Simulation summary

Q: What does PBE give for TiHfC (R3m) (under biaxial strain of -0.5% in the (0001) plane)?
A: The V/N is 14.7 Å3/atom.

Q: What does PBE give for W2CrCN2 (Amm2) (remark: doubtful: it includes the strain energy of another functional's geometry)?
A: The ΔEf is -0.28 eV per atom.

Task: estimate the PBEsol result for rock-salt HgSe (Fm-3m).
Answer: density of states within about 0.2 eV of the Fermi energy 0.509 states/eV per atom, avg. Fermi velocity vF 6.925 10⁵ m/s, GH 22.36 GPa, Hill Young's modulus EH 60.88 GPa, elastic tensor component C11 109.2 GPa and elastic tensor component C12 54.97 GPa
Measurements on HgSe (F-43m) find a shear modulus of 14.8 GPa (isotropic average of measured elastic constants).

Task: estimate the PBE result for ordered Ge0.25Si0.75 (Fmm2).
Answer: V/N 22.5 Å3/atom

Task: estimate the PBEsol result for RbCdBr3 (Pm-3m).
Answer: GH 12.40 GPa, Hill Young's modulus EH 32.63 GPa, elastic tensor component C11 54.64 GPa, elastic tensor component C12 16.87 GPa and elastic tensor component C44 9.30 GPa

Q: What does PBE give for CaBe3O4 (P-62c)?
A: The theoretical density is 2.725 g cm⁻³, the average nearest-neighbor distance is 1.689 Å, the a is 4.581 Å, the lattice parameter c is 8.792 Å and the mean distance between the calcium site and the 17 closest atoms is 2.829 Å.

Q: What does r2SCAN give for NiCoMn2 (P2/m) (under biaxial strain of -2.4% in the (001) plane)?
A: The density of states within about 0.2 eV of the Fermi energy is 1.413 states/eV per atom and the avg. Fermi velocity vF is 2.912 10⁵ m/s.

Q: What does PET-OMAD-S (machine-learned potential) give for 6H-SiC (P63mc)?
A: The V/N is 10.3 Å3/atom.
In experiments on SiC (P63mc), the volume is 10.36 Å³/atom (6-layer polytype, diffraction).